Calculations on PrRhGe (Pnma) with r2SCAN meta-GGA yield a V/N of 20.3 Å3/atom.
With r²SCAN+rVV10, we obtain for FrNaBr₂ (P4/nmm) a V/N of 37.9 Å3/atom.
With r2SCAN meta-GGA, we obtain for Sm₃Cu₃Sb₄ (I4̄3d) a V/N of 22.6 Å3/atom.
Calculations on SrSc₄Ag₅ (P4/mmm) with r2SCAN meta-GGA yield a V/N of 21.5 Å3/atom.
With r²SCAN+rVV10, we obtain for InZr₂Te₄ (P2/m) a V/N of 33.0 Å3/atom.
With r²SCAN+rVV10, we obtain for Tl₂CeBr₆ (R3̄) a V/N of 34.1 Å3/atom.
With r2SCAN meta-GGA, we obtain for SrMn₆As₄ (P6̄m2) a V/N of 17.9 Å3/atom.
Calculations on Ca₂Ir₂Ga (Immm) with r2SCAN meta-GGA yield a V/N of 20.4 Å3/atom.
With r2SCAN meta-GGA, we obtain for HfPtCu (I4mm) a V/N of 16.1 Å3/atom.
Calculations on ScMgIn₂ (P4/mmm) with r2SCAN meta-GGA yield a V/N of 21.8 Å3/atom.
With r2SCAN meta-GGA, we obtain for zirconium fluoride (I4₁/amd) a V/N of 12.1 Å3/atom. Experimentally, ZrF4 (P42/m) has a volume of 12.04 Å³/atom (293 K, diffraction).
With r2SCAN meta-GGA, we obtain for Y₇Ag₃ (P6₃mc) a V/N of 28.8 Å3/atom.
With r2SCAN meta-GGA, we obtain for Li₄TlSbO₆ (C2/m) a V/N of 10.2 Å3/atom.
Calculations on Ti₃In₃Al₂ (P6̄2m) with r2SCAN meta-GGA yield a V/N of 18.6 Å3/atom.
With r²SCAN+U, we obtain for Sr2MnTiO5 (Ima2) a V/N of 13.7 Å3/atom.
Calculations on SrSe₄Br₆ (P1̄) with r²SCAN+rVV10 yield a V/N of 31.2 Å3/atom.